Calculated properties

According to OFR2, GdPt3Ge (space group No. 99) (on the lattice of ScPt3Ge) has a net magnetization of 1.4 Bohr magnetons per atom.

According to r2SCAN, SmSb2O4Cl (space group No. 123) has a net magnetization of 0.6 Bohr magnetons per atom.

At the r2SCAN+D3(BJ) level, C6H8Cl6Cu2N4 (space group No. 2) (remark: not the ground state) shows a net magnetization of 0.1 Bohr magnetons per atom.

At the vdW-DF-cx level, beta-manganese monoboride shows a net magnetization of 0.9 Bohr magnetons per atom. When it is measured, the saturation moment per atom is 0.96 μB.

At the PBEsol level, Fe4GaAl5 (space group P4/mmm) (spins alternating (110) planes) shows a net magnetization of 0.0 Bohr magnetons per atom.

At the r2SCAN level, MnFe3Co3 (space group No. 42) (+2.4% uniaxial strain along [010], other dimensions held) shows a net magnetization of 2.5 Bohr magnetons per atom.

At the MS-PBEl level, Mn2FeGa3 (space group P4/mmm) shows a net magnetization of 0.4 Bohr magnetons per atom.

At the PBEsol level, Co7Sn (space group Fm-3m) (+2.4% uniaxial strain along [110]) shows a net magnetization of 1.2 Bohr magnetons per atom.

At the WC level, VAu2 (space group Immm) (remark: not the ground state) shows a net magnetization of 0.6 Bohr magnetons per atom.

According to r2SCAN, Lu2IrCo (space group No. 123) (at 10 GPa) has a net magnetization of 0.1 Bohr magnetons per atom.

According to PBEsol, MgNiAg4Si2S8 (space group No. 38) has a net magnetization of 0.1 Bohr magnetons per atom.

According to HSE06, NaBaVF6 (space group No. 149) (+0.5% biaxial strain in the (0001) plane) has a net magnetization of 0.2 Bohr magnetons per atom.

According to r2SCAN, UPSe (space group P4/nmm) (+2.4% uniaxial strain along [001]) has a net magnetization of 0.8 Bohr magnetons per atom. As measured, unstrained UPSe (I4/mmm) has a saturation moment per atom of 0.3433 μB (5 K, spontaneous moment from easy-axis magnetisation).

According to rMS-RPBEl, W2Fe3Si (space group No. 194) (spins parallel) has a net magnetization of 0.9 Bohr magnetons per atom.

At the HSE06 level, VSn2TaO8 (space group No. 71) shows a net magnetization of 0.2 Bohr magnetons per atom.

According to r2SCAN, Co2NiCu3Sn2 (space group No. 6) (+1% uniaxial strain along [001]) has a net magnetization of 0.4 Bohr magnetons per atom.